{"compound": "AgCuHgSiS4", "space_group": "I-4", "system": "(100) surface, 8.3 Å film", "method": "HSEsol", "ionization energy [eV]": 6.3}
{"compound": "orthorhombic Ti₅TaCo₆(010)", "space_group": "#65", "system": "6.3 Å film", "method": "DFT-r2SCAN", "remark": "doubtful", "E_vac − EF [eV]": 4.2}
{"compound": "Mn2Ga", "space_group": "Fmmm", "method": "optPBE-vdW", "mean density of states in a window of roughly ±0.4 eV centred on EF [states/eV per atom]": 1.052, "spin polarization around the Fermi energy [%]": -36.35, "maximum local spin moment [Bohr magnetons]": 3.293}
{"compound": "rhombohedral Rh₂Co₄Pt", "space_group": "#160", "method": "DFT-PBEsol", "V/N [A^3/atom]": 12}
{"compound": "hexagonal Mg₅Au₃", "space_group": "#193", "method": "DFT (LDA)", "remark": "doubtful", "mean density of states in a window of roughly ±0.4 eV centred on EF [states/eV per atom]": 0.322}
{"compound": "cubic Zn₇Al", "space_group": "#225", "system": "neutral Al monovacancy, 32-atom cell, Al-rich", "method": "TM", "remark": "doubtful: it includes the strain energy of another functional's geometry", "defect formation energy [eV]": 0.8}
{"compound": "rhombohedral Ag₃TeSe₃Br", "space_group": "#160", "system": "Sb dopant on a Se site, 1 in 12", "method": "DFT-HSE06", "computed largest energy gap near the Fermi level [eV]": 1.058, "computed highest occupied to lowest unoccupied eigenvalue gap [eV]": 1.058, "total spin magnetic moment of the cell [Bohr magnetons]": 1, "maximum local spin moment [Bohr magnetons]": 0.348}
{"compound": "InAlPAs", "space_group": "Pmm2", "system": "(010) surface, 10.2 Å film", "method": "TASK", "ionization energy [eV]": 5.4}
{"compound": "chalcopyrite ZnGeAs2", "space_group": "I-42d", "method": "evGW0@r²SCAN", "computed largest energy gap near the Fermi level [eV]": 1.094, "computed highest occupied to lowest unoccupied eigenvalue gap [eV]": 1.094, "experiment": "band gap 1.15 eV"}
{"compound": "tetragonal Mg₂Ir₅AlB₂", "space_group": "#127", "system": "Fe dopant on an Ir site (4-fold site), 1 in 20", "method": "DFT-r2SCAN", "substitution energy E_sub [eV]": 0.8}
{"compound": "MgTi2C", "space_group": "R3m", "method": "DFT-PBEsol", "minimum optical phonon frequency ω_min at the Γ point (imaginary modes negative) [cm⁻¹]": 114.3}
{"compound": "hcp Co", "space_group": "P63/mmc", "method": "PBEsol+DMFT", "largest local d moment surviving at long times in the paramagnet [Bohr magnetons]": 0.672, "maximum equal-time d-shell moment [Bohr magnetons]": 1.596}
{"compound": "monoclinic Mg₂PdAu₈(001)", "space_group": "#12", "system": "12.4 Å film", "method": "r²SCAN+rVV10", "remark": "doubtful: it includes the strain energy of another functional's geometry", "surface energy per unit area [J m⁻²]": 1.4}
{"compound": "tetragonal TiAuAl", "space_group": "#107", "system": "Pb dopant on an Al site, 1 in 9", "method": "DFT-r2SCAN", "substitution energy E_sub [eV]": 1.8}
{"compound": "orthorhombic HfCrSi", "space_group": "#62", "method": "DFT-PBEsol", "computed band-gap energy [eV]": 0.0}
{"compound": "trigonal MnPd₂O₆", "space_group": "#162", "method": "rVV10", "maximum local spin moment [Bohr magnetons]": 2.537}
{"compound": "Sr2SnO4", "space_group": "P42/ncm", "system": "Bi substituting for Sn, 1 in 4", "method": "DFT-HSE06", "computed largest energy gap near the Fermi level [eV]": 1.783, "computed highest occupied to lowest unoccupied eigenvalue gap [eV]": 0.000, "experiment": "undoped Sr2SnO4 (Cmce): optical gap 4.6 eV (roughly, at an unstated temperature, by optical absorption)"}
{"compound": "trigonal Sr₃Mg₂Au₄Ga₂", "space_group": "#164", "system": "neutral Sr monovacancy (next to 6 Au and 6 Ga), 44-atom cell", "method": "DFT-HSE06", "mean density of states in a window of roughly ±0.4 eV centred on EF [states/eV per atom]": 0.443}
{"compound": "monoclinic In₂GaAl₃Sb₆", "space_group": "#6", "system": "neutral O at an interstitial site, 24-atom cell, from the pure elements", "method": "DFT-HSE06", "remark": "doubtful: it includes the strain energy of another functional's geometry", "defect formation energy [eV]": -1.9}
{"compound": "Mg8Ag2In", "space_group": "Imm2", "system": "(010) surface, 21.3 Å film", "method": "WC", "mean density of states in a window of roughly ±0.2 eV centred on EF [states/eV per atom]": 0.384}
{"compound": "monoclinic Cu₁₁Sb₃", "space_group": "#6", "system": "neutral Cu-on-Sb antisite defect (site 1 of 3), 28-atom cell, Cu-rich", "method": "DFT-r2SCAN", "defect formation energy [eV]": 0.3}
{"compound": "monoclinic CaInO₂Cl(100)", "space_group": "#12", "system": "10.8 Å film", "method": "DFT-HSE06", "computed minimum vertical band gap [eV]": 3.334}
{"compound": "orthorhombic Y₄Co₃Ga", "space_group": "#25", "method": "DFT-PBEsol", "computed band-gap energy [eV]": 0.0}
{"compound": "orthorhombic TlCrO₂Cl₂", "space_group": "#25", "system": "ultrathin sheet, 2 layers", "method": "DFT-HSE06", "net magnetization [Bohr magnetons per atom]": 0.5}